DFT results

PET-OMat-S (machine-learned potential) gives In2GaP3 in P3m1 an energy of formation of -0.27 eV per atom. PBE+D3(BJ) predicts that W3VS2Se6 in Pm has a volume of 19.1 Å³ per atom. PBE+U predicts that cubic Fe2CoO4 in Fd-3m, #227 (ε_biax = -2% in the (001) plane) has a theoretical band gap of 0.53 eV. DFT-r2SCAN predicts that tetragonal ZrHf4N5 in I4/mmm, #139 (ε_biax = -2% in the (001) plane) has a lattice constant a of 3.134 Å, a lattice constant c of 22.89 Å, a density of 12.93 g/cm³, a mean distance to the nearest neighbour of 2.217 Å, a shortest distance from Hf to its first shell of neighbours of 2.217 Å and a longest distance from Hf to its first shell of neighbours of 2.295 Å. DFT-PBE predicts that HfZr2TiSi4 in Pm (-1% uniaxial strain along [001]) has a lattice constant a of 6.910 Å, a lattice constant b of 3.770 Å, a lattice constant c of 10.35 Å, a density of 6.421 g/cm³, a mean distance to the nearest neighbour of 2.566 Å and a shortest distance from Hf to its first shell of neighbours of 2.648 Å. PBE+D3(BJ) gives rhombohedral Bi2Te2Se in R-3m, #166 ((0001)-plane biaxial strain: -3%, cell clamped out of plane) an energy relative to the unstrained cell of 19.14 meV/atom and a mean in-plane stress, positive in tension of -3.429 GPa. DFT-PBEsol gives willemite-II Si3N4 in I-43d (-2.4% biaxial strain in the (111) plane) a lattice constant a of 6.379 Å, a density of 3.592 g/cm³, a mean distance to the nearest neighbour of 1.721 Å, a shortest distance from N to its first shell of neighbours of 1.717 Å, a longest distance from N to its first shell of neighbours of 1.738 Å and a strain normal to the (111) plane of 1.164 %. As measured, unstrained Si3N4 (β, P63/m) has a density of 3.1 g/cm³ (ceramic, hot-pressed). DFT-PBE gives tetragonal Fe6GeSi in P4/mmm, #123 (ε_biax = -1% in the (001) plane) a lattice constant a of 3.581 Å, a lattice constant c of 7.321 Å, a density of 7.707 g/cm³, a mean distance to the nearest neighbour of 2.532 Å, a shortest distance from Fe to its first shell of neighbours of 2.532 Å and a longest distance from Fe to its first shell of neighbours of 2.585 Å. DFT-r2SCAN gives face-centered cubic Au a bulk modulus of 154 GPa. Experimentally, it has a bulk modulus of 173 GPa. DFT (LDA) predicts that trigonal AlScN2 in P3m1, #156 (in the InAlN2 lattice) (remark: doubtful) has a mean electron mass of 1.46 electron masses. LAK predicts that hexagonal Ti3NbO8 in P63mc, #186 (remark: doubtful: it includes the strain energy of another functional's geometry) has an energy of formation of -3.11 eV per atom. SevenNet-l3i5 (machine-learned potential) predicts that γ′-Co4N has an energy of formation of 0.03 eV per atom. HSE03 predicts that a two-dimensional crystal of Bi2SSeTe (ε_biax = -0.75% in plane) (remark: doubtful) has an ionization potential of 6.17 eV. rev-vdW-DF2 predicts that alpha-quartz SiO2 in P3121, #152 (ε_biax = -1% in the (0001) plane) has a volume of 12.2 Å³ per atom. In the lab, unstrained SiO2 (P3221) shows a volume of 12.56 Å³/atom (diffraction). DFT (LDA) gives cubic MoNaS3 in Pm-3m, #221 (under 3 GPa) a density of states within about 0.2 eV of the Fermi level of 0.532 states/eV per atom. DFT-r2SCAN predicts that ZrNi4Zn in F-43m has a density of states within about 0.2 eV of the Fermi level of 0.585 states/eV per atom. PBE+D3(BJ) gives hexagonal GeSiC2 in P-6m2, #187 (+0.5% uniaxial strain parallel to [0001]) a lattice constant a of 3.161 Å, a lattice constant c of 6.722 Å, a density of 3.561 g/cm³, a mean distance to the nearest neighbour of 1.825 Å, a shortest distance from Si to its first shell of neighbours of 1.825 Å and a longest distance from Si to its first shell of neighbours of 1.825 Å. DFT-PBE predicts that half-Heusler LuPtBi in F-43m has a density of states within about 0.2 eV of the Fermi level of 0.088 states/eV per atom. PET-OMat-S (machine-learned potential) predicts that tetragonal FeTiSr2O6 in P4/mmm, #123 has a bulk modulus of 138 GPa. r²SCAN+rVV10 gives trigonal TiWSSe3 in P3m1, #156 (ε_biax = +1% in the (0001) plane) a theoretical band gap of 0.00 eV. DFT-PBEsol predicts that trigonal Ga3As2Sb in P3m1, #156 has an energy of formation of -0.22 eV per atom. PBE+D3(BJ) predicts that monoclinic VOF3 in P21/c, #14 has an energy of formation of -2.59 eV per atom. DFT-PBEsol predicts that tetragonal Cd4TeSe2S in P-42m, #111 has a hole mass (harmonic mean over directions) of 0.150 m_e, a shear modulus (Hill average) of 15.26 GPa, a Young's modulus (Hill average) of 41.65 GPa, an elastic constant C11 of 63.37 GPa and an elastic constant C12 of 45.21 GPa. DFT-PBEsol predicts that Ti2CSi in R-3m (+0.75% biaxial strain in the (10-10) plane) has a density of states within about 0.2 eV of the Fermi level of 0.484 states/eV per atom, a mean Fermi velocity of 3.970 10⁵ m/s, an energy relative to the unstrained cell of 1.612 meV/atom and a mean in-plane stress, positive in tension of 2.527 GPa.